Computed values

When Ti3Ta2NbC6 (P3m1) is calculated with PET-MAD-S 1.6 (machine-learned potential), the C44 is 200.8 GPa. When Heusler TiAlRu2 (Fm-3m) is calculated with GGA-PBE, the C44 is 95.01 GPa, the Poisson's ratio (Voigt–Reuss–Hill average) is 0.307, the longitudinal wave velocity of the polycrystalline aggregate is 6.405 km s⁻¹, the polycrystalline transverse sound velocity is 3.379 km s⁻¹ and the Debye temperature from elastic wave velocities is 465.4 K. When NbTiCGe (R3m) is calculated with PET-MAD-S 1.6 (machine-learned potential), the C44 is 81.51 GPa, the Poisson's ratio (Voigt–Reuss–Hill average) is 0.273, the longitudinal wave velocity of the polycrystalline aggregate is 6.057 km s⁻¹, the polycrystalline transverse sound velocity is 3.385 km s⁻¹ and the Debye temperature from elastic wave velocities is 467.0 K. We ran GGA-PBE on wurtzite InN (P63mc) (remark: doubtful) and found that its C44 is 46.86 GPa, its Poisson's ratio (Voigt–Reuss–Hill average) is 0.311, its empirical-model Hv is 7.994 GPa, its longitudinal wave velocity of the polycrystalline aggregate is 5.370 km s⁻¹, its polycrystalline transverse sound velocity is 2.813 km s⁻¹ and its Debye temperature from elastic wave velocities is 371.8 K. In the lab, it shows a Vickers hardness of 11.2 GPa and a Debye temperature of 660 K (calorimetric, fit over narrow temperature range, heat capacity Debye fit). In the lab, InN (P63mc) shows a C44 of 55 GPa (film, grazing-incidence inelastic x-ray scattering). When Ge₃Sn (P6̄m2) is calculated with MACE-MPA-0 (machine-learned potential), the C44 is 24.48 GPa. When intermetallic Ti₃NbCo₈ (P4̄m2) is calculated with PET-OMat-S (machine-learned potential), the C44 is 113.7 GPa. We ran MACE-MPA-0 (machine-learned potential) on HgZnSeTe (P3m1) and found that its C44 is 14.77 GPa, its Poisson's ratio (Voigt–Reuss–Hill average) is 0.321, its longitudinal wave velocity of the polycrystalline aggregate is 3.135 km s⁻¹, its polycrystalline transverse sound velocity is 1.610 km s⁻¹ and its Debye temperature from elastic wave velocities is 172.3 K. We ran rigid-ion Morse (force field) on magnesium zinc tin oxide (MgZnSn₂O₆) (R3) and found that its C44 is 47.21 GPa, its Poisson's ratio (Voigt–Reuss–Hill average) is 0.312, its longitudinal wave velocity of the polycrystalline aggregate is 6.159 km s⁻¹, its polycrystalline transverse sound velocity is 3.222 km s⁻¹ and its Debye temperature from elastic wave velocities is 477.7 K. We ran PET-OMat-S (machine-learned potential) on W6PtPd (P4/mmm) and found that its C44 is 168.1 GPa. We ran MACE-MPA-0 (machine-learned potential) on Mg2CdZnO4 (P4mm) and found that its C44 is 57.98 GPa, its Poisson's ratio (Voigt–Reuss–Hill average) is 0.325, its longitudinal wave velocity of the polycrystalline aggregate is 5.823 km s⁻¹, its polycrystalline transverse sound velocity is 2.967 km s⁻¹ and its Debye temperature from elastic wave velocities is 443.7 K. We ran PET-OMat-S (machine-learned potential) on platinum iridium germanide (PtIrGe) (F4̄3m) and found that its C44 is 48.26 GPa, its Poisson's ratio (Voigt–Reuss–Hill average) is 0.344, its longitudinal wave velocity of the polycrystalline aggregate is 4.343 km s⁻¹, its polycrystalline transverse sound velocity is 2.117 km s⁻¹ and its Debye temperature from elastic wave velocities is 278.4 K. When InGaAsSb (R3m) is calculated with GGA-PBE (remark: doubtful), the C44 is 23.17 GPa, the Poisson's ratio (Voigt–Reuss–Hill average) is 0.264, the empirical-model Hv is 3.936 GPa, the longitudinal wave velocity of the polycrystalline aggregate is 3.912 km s⁻¹, the polycrystalline transverse sound velocity is 2.216 km s⁻¹ and the Debye temperature from elastic wave velocities is 236.6 K. We ran MACE-MPA-0 (machine-learned potential) on lanthanum lutetium oxide (LaLuO₃) (P6₃/mmc) and found that its C44 is 58.30 GPa, its Poisson's ratio (Voigt–Reuss–Hill average) is 0.311, its longitudinal wave velocity of the polycrystalline aggregate is 5.151 km s⁻¹, its polycrystalline transverse sound velocity is 2.695 km s⁻¹ and its Debye temperature from elastic wave velocities is 354.7 K. When Rb₅PBr₂ (P4/mmm) is calculated with PET-MAD-S 1.6+D3(BJ) (machine-learned potential), the C44 is 6.39 GPa. We ran PET-OMat-S (machine-learned potential) on MgCdCu2O4 (R3m) and found that its C44 is 16.61 GPa, its Poisson's ratio (Voigt–Reuss–Hill average) is 0.397, its longitudinal wave velocity of the polycrystalline aggregate is 5.247 km s⁻¹, its polycrystalline transverse sound velocity is 2.168 km s⁻¹ and its Debye temperature from elastic wave velocities is 310.9 K. We ran GGA-PBEsol on L12 Pd₃Sc and found that its C44 is 98.30 GPa, its Poisson's ratio (Voigt–Reuss–Hill average) is 0.318, its longitudinal wave velocity of the polycrystalline aggregate is 5.209 km s⁻¹, its polycrystalline transverse sound velocity is 2.690 km s⁻¹ and its Debye temperature from elastic wave velocities is 361.2 K. When GePb₅C₂ (R3m) is calculated with PET-MAD-S 1.6 (machine-learned potential), the C44 is 1.03 GPa. We ran MACE-MPA-0 (machine-learned potential) on cesium strontium arsenide (Cs₅Sr₂As₃) (I4/mmm) and found that its C44 is 9.49 GPa, its Poisson's ratio (Voigt–Reuss–Hill average) is 0.239, its longitudinal wave velocity of the polycrystalline aggregate is 2.771 km s⁻¹, its polycrystalline transverse sound velocity is 1.622 km s⁻¹ and its Debye temperature from elastic wave velocities is 153.8 K. When strontium scandium tantalum oxide (Sr₂ScTaO₆) (P4/mmm) is calculated with SevenNet-0 (machine-learned potential), the C44 is 62.81 GPa, the Poisson's ratio (Voigt–Reuss–Hill average) is 0.267, the longitudinal wave velocity of the polycrystalline aggregate is 6.550 km s⁻¹, the polycrystalline transverse sound velocity is 3.692 km s⁻¹ and the Debye temperature from elastic wave velocities is 511.5 K. When molybdenum zirconium nitride (MoZrN₂) (P6̄m2) is calculated with MACE-MPA-0 (machine-learned potential) (remark: doubtful: it relaxed to a cell whose proportions differ from the given one's by over 8%), the C44 is 116.2 GPa, the Poisson's ratio (Voigt–Reuss–Hill average) is 0.324, the longitudinal wave velocity of the polycrystalline aggregate is 6.526 km s⁻¹, the polycrystalline transverse sound velocity is 3.332 km s⁻¹ and the Debye temperature from elastic wave velocities is 497.2 K. We ran Stillinger-Weber (force field) on Zn₃Hg₂S₂Se₃ (R3m) and found that its C44 is 24.22 GPa, its Poisson's ratio (Voigt–Reuss–Hill average) is 0.327, its longitudinal wave velocity of the polycrystalline aggregate is 4.050 km s⁻¹, its polycrystalline transverse sound velocity is 2.051 km s⁻¹ and its Debye temperature from elastic wave velocities is 238.4 K. We ran PW91 on gallium aluminum antimonide (GaAlSb₂) (P3m1) and found that its C44 is 21.93 GPa, its Poisson's ratio (Voigt–Reuss–Hill average) is 0.250, its empirical-model Hv is 4.232 GPa, its longitudinal wave velocity of the polycrystalline aggregate is 4.250 km s⁻¹, its polycrystalline transverse sound velocity is 2.454 km s⁻¹ and its Debye temperature from elastic wave velocities is 260.0 K. In the lab, Al0.5Ga0.5Sb (alloy, F-43m) shows a Knoop hardness of 335 kgf/mm² (polycrystal). We ran PET-OMAD-S (machine-learned potential) on BeHg₄SeTe₄ (R3m) and found that its C44 is 11.97 GPa. We ran MACE-MPA-0+D3(BJ) (machine-learned potential) on lutetium indium gallium oxide (Lu₂InGaO₆) (P6̄m2) and found that its C44 is 84.49 GPa, its Poisson's ratio (Voigt–Reuss–Hill average) is 0.322, its longitudinal wave velocity of the polycrystalline aggregate is 5.556 km s⁻¹, its polycrystalline transverse sound velocity is 2.849 km s⁻¹ and its Debye temperature from elastic wave velocities is 405.7 K.